Simulation summary

Formula	Symmetry	Case	Theory	Remark	Result	observed
ZrCuSn	P63mc	+1% biaxial strain in the (0001) plane	SCAN	-	average DOS within approximately ±0.2 eV of the Fermi level 0.312 states/eV per atom	-
rhombohedral GaTeY$_{2}$	R$\bar{3}$m	-	DFT-r2SCAN	-	average DOS within approximately ±0.2 eV of the Fermi level 0.403 states/eV per atom; average Fermi velocity 5.337 10⁵ m/s; ħω_p (directional average) 3.326 eV; free-carrier plasma energy in the ab plane 3.835 eV; bare c-axis plasma frequency ω$_{p}$,c 1.946 eV; mean ρ$_{0}$ × λ over crystal directions 24.05 10⁻¹⁶ Ω m²	-
orthorhombic B$_{2}$MoNb	Amm2	-	r2SCAN+SOC	-	average DOS within approximately ±0.2 eV of the Fermi level 0.375 states/eV per atom; average Fermi velocity 5.655 10⁵ m/s	-
cubic Ag$_{7}$Ni	Fm$\bar{3}$m	-	DFT-r2SCAN	-	average DOS within approximately ±0.2 eV of the Fermi level 0.278 states/eV per atom	-
MgYCu3Ag	R3m	-	HSE12s	-	average DOS within approximately ±0.2 eV of the Fermi level 0.367 states/eV per atom	-
tetragonal AgCd$_{2}$Y$_{3}$	P4/mmm	-	MS-PBEl	-	average DOS within approximately ±0.2 eV of the Fermi level 0.745 states/eV per atom	-
tetragonal AlCaNiSi$_{2}$	I$\bar{4}$m2	-	DFT-HSE06	-	average DOS within approximately ±0.2 eV of the Fermi level 0.191 states/eV per atom; shear modulus (VRH average) 64.34 GPa; E$_{VRH}$ 159.2 GPa; C$_{11}$ 171.2 GPa; C$_{12}$ 53.97 GPa; C$_{13}$ 60.36 GPa	-
trigonal AuCuGe$_{2}$Y$_{2}$	P3m1	-	DFT-HSE06	-	average DOS within approximately ±0.2 eV of the Fermi level 0.139 states/eV per atom	-
SrSnP	P4/nmm	-	r2SCAN+rVV10	-	average DOS within approximately ±0.2 eV of the Fermi level 0.260 states/eV per atom	-
trigonal BaMn$_{2}$P$_{2}$	P$\bar{3}$m1	-	DFT-PBEsol	-	average DOS within approximately ±0.2 eV of the Fermi level 0.719 states/eV per atom; spin polarization near E$_{F}$ 6.84 %; maximum spin magnetic moment on a single atom 1.760 μB	BaMn2P2 (ThCr2Si2-type tetragonal, I4/mmm): ordered moment 4.2 μB (powder, for Mn, neutron diffraction)
orthorhombic ScSi$_{2}$	Cmcm	-	DFT-PBEsol	-	average DOS within approximately ±0.2 eV of the Fermi level 0.358 states/eV per atom; ħω_p (directional average) 5.381 eV; mean ρ$_{0}$ × λ over crystal directions 12.52 10⁻¹⁶ Ω m²	-
trigonal NTi$_{6}$	P$\bar{3}$1m	-	DFT-HSE06	-	average DOS within approximately ±0.2 eV of the Fermi level 0.438 states/eV per atom; shear modulus (VRH average) 94.31 GPa; E$_{VRH}$ 234.6 GPa; C$_{11}$ 281.4 GPa; C$_{12}$ 89.57 GPa; C$_{13}$ 78.73 GPa	-
tetragonal Al$_{2}$Ni$_{3}$Zn	P4/mmm	-	HISS	-	average DOS within approximately ±0.2 eV of the Fermi level 0.324 states/eV per atom; shear modulus (VRH average) 79.30 GPa; E$_{VRH}$ 205.9 GPa; C$_{11}$ 222.5 GPa; C$_{12}$ 161.0 GPa; C$_{13}$ 131.0 GPa	-
hexagonal Ga$_{3}$Ir$_{2}$Ti$_{3}$	P$\bar{6}$2m	-	HSEsol	-	average DOS within approximately ±0.2 eV of the Fermi level 0.178 states/eV per atom	-
tetragonal AuTi$_{2}$V	P4/mmm	-	DFT-PBEsol	doubtful: the average over energy may be far from the value at the Fermi level itself, and can even change the other way	average DOS within approximately ±0.2 eV of the Fermi level 1.056 states/eV per atom	-
orthorhombic C$_{4}$Ti$_{2}$VW	Pmm2	on the lattice of WMo2VC4	DFT-PBEsol	-	average DOS within approximately ±0.2 eV of the Fermi level 0.926 states/eV per atom	-
tetragonal CuInMgTi	P4mm	-	DFT (LDA)	-	average DOS within approximately ±0.2 eV of the Fermi level 0.808 states/eV per atom; average Fermi velocity 2.683 10⁵ m/s	-
B2 AlRh	-	-	DFT (LDA)	-	average DOS within approximately ±0.2 eV of the Fermi level 0.285 states/eV per atom; average Fermi velocity 5.519 10⁵ m/s	-
rhombohedral AuBa$_{2}$Si	R3m	-	OFR2	-	average DOS within approximately ±0.2 eV of the Fermi level 0.721 states/eV per atom; average Fermi velocity 3.042 10⁵ m/s	-
orthorhombic CuRh$_{2}$Ti$_{3}$	Cmmm	on the lattice of Rh2CuAl3	DFT-PBEsol	-	average DOS within approximately ±0.2 eV of the Fermi level 0.802 states/eV per atom	-
hexagonal C$_{2}$NbTi	P$\bar{6}$m2	-	DFT (LDA)	-	average DOS within approximately ±0.2 eV of the Fermi level 0.289 states/eV per atom; average Fermi velocity 5.877 10⁵ m/s; shear modulus (VRH average) 80.88 GPa; E$_{VRH}$ 218.3 GPa; ν$_{H}$ 0.349	-
tetragonal In$_{6}$Rh	P4/mmm	on the lattice of NiIn6	DFT-r2SCAN	-	average DOS within approximately ±0.2 eV of the Fermi level 0.492 states/eV per atom	-
antiperovskite CNi$_{3}$Zn	-	-	DFT-PBEsol	-	average DOS within approximately ±0.2 eV of the Fermi level 0.945 states/eV per atom	-
Sc2AlTl	Fm-3m	-	WC	-	average DOS within approximately ±0.2 eV of the Fermi level 0.657 states/eV per atom; average Fermi velocity 2.967 10⁵ m/s	-